DFT results

TiNbMo₄Ru₂ (R3̄m, no. 166), (101̄0) face, t_film = 6.4 Å | HSE06 (remark: doubtful: it includes the strain energy of another functional's geometry) | γ_surf: 2.75 J/m2
Sr₂NiCuP₂ (P6̄m2, no. 187) | rMS-RPBEl | density of states within about 0.2 eV of the Fermi energy: 0.353 states/eV per atom
InAl₃P₃Sb (R3m, no. 160), substitutional magnesium impurity at the aluminum site (next to 4 P), 1 out of 12 | rVV10 | ΔE_sub: 0.11 eV
FrSnTe₃ (P1̄, no. 2) | PBEsol (remark: doubtful: it relaxed to a cell whose proportions differ from the given one's by over 8%) | speed of sound (shear waves, polycrystal): 0.902 km s⁻¹ | elastic-constant Debye temperature T_D: 86.50 K
Fe3Ir (Pmmn), (100) surface, 8.0 Å film | PBEsol (remark: doubtful) | density of states within about 0.2 eV of the Fermi energy: 1.141 states/eV per atom | spin polarization near E_F: -19.21 % | largest atomic spin magnetic moment: 2.281 Bohr magnetons
In₅GaSe₆ (P3m1, no. 156), substitutional silicon impurity at the indium site (site 2 of 5), 1 out of 20 | MACE-MPA-0+D3(BJ) (machine-learned potential) | ΔE_sub: 0.75 eV
SrMg₅Se₅S (Cm, no. 8) | r2SCAN | calculated energy gap: 2.89 eV
In₂GaAs₃ (R3, no. 146) | HSE06 | calculated widest DOS gap near the Fermi level E_F: 0.490 eV | calculated occupied-unoccupied gap: 0.490 eV
Mg₂YCu₂Ge₂ (R3̄m, no. 166), substitutional arsenic impurity at the germanium site, 1 out of 14 | r2SCAN | density of states within about 0.4 eV of the Fermi energy: 0.202 states/eV per atom
Zr6FeZn (C2/m), neutral Zr vacancy (12-fold site), 32-atom cell, from the pure elements | r2SCAN+rVV10 (remark: doubtful: it includes the strain energy of another functional's geometry) | formation energy: 2.88 eV
Zr₂Si₂TeSe (P4mm, no. 99) | LDA (VWN) (remark: doubtful) | density of states within about 0.4 eV of the Fermi energy: 0.215 states/eV per atom
MoFeRhNi (I4̄m2, no. 119), (100) face, t_film = 7.3 Å | PBEsol | γ_surf: 2.96 J/m2
Sc₂Pd₃Au₄ (C2/m, no. 12) | r2SCAN+rVV10+SOC (remark: doubtful: it includes the strain energy of another functional's geometry) | E_f: -0.72 eV atom⁻¹
Ti₄CoPt₃Si₄ (Pm, no. 6), neutral titanium monovacancy (next to 1 Co, 5 Pt, 5 Si and 4 Ti), 24-atom supercell, elemental reference states | SevenNet-l3i5 (machine-learned potential) | formation energy: 2.35 eV
FeCo3Ni8 (P-31m), (10-10) surface, 3.7 Å film | HSE06 (remark: doubtful: the cells may be in different spin or electronic states, so their differences needn't come from the stated change) | magnetic moment per atom: 1.37 Bohr magnetons per atom
LaBiIn₂O₆ (Pmn2₁, no. 31) | r2SCAN | ΔH_mix relative to LaInO₃ (Pnma) and BiInO₃ (Pnma): 5.197 meV per atom
Ce2Pd2Pb (P4/mbm), (100) surface, 11.7 Å film | HSE06 | WF: 2.75 eV
Sc2NbSi2 (P4/mbm), Hf substituting for Sc, 1 in 12 | HSE06 | ΔE_sub: -0.39 eV
CdGaAsS (R3m, no. 160) | PBEsol+D3(BJ) | hole effective mass m_h* harmonically averaged over directions: 0.081 m0
K2LiBP2 (C2/m) | PBEsol | bulk modulus B: 24 GPa
La₂Mn₂CGe₂ (C2/m, no. 12) | PBEsol | density of states within about 0.2 eV of the Fermi energy: 0.917 states/eV per atom | VRH shear modulus G: 48.42 GPa | aggregate Young's modulus Y (VRH): 123.5 GPa | ν_H: 0.275 | longitudinal acoustic velocity (polycrystalline average): 4.665 km s⁻¹ | speed of sound (shear waves, polycrystal): 2.597 km s⁻¹
Sr2CrNbO6 (C2/m), neutral Sr vacancy, 30-atom cell | HSE06 (remark: not the ground state) | calculated widest DOS gap near the Fermi level E_F: 1.190 eV | calculated occupied-unoccupied gap: 0.000 eV | M_tot per cell: 7 Bohr magnetons | largest atomic spin magnetic moment: 2.222 Bohr magnetons; vs experiment: undoped Sr2CrNbO6 (Fm-3m): band gap = 2.36 eV (diffuse reflectance)
CsAc₂F₇ (Cmmm, no. 65), (100) face, t_film = 3.9 Å | HSE06 | γ_surf: 0.40 J/m2
Mg₂YSnN (P4/mmm, no. 123), neutral tin-on-magnesium antisite defect, 30-atom supercell, elemental reference states | HSE06 (remark: doubtful: it includes the strain energy of another functional's geometry) | formation energy: 2.44 eV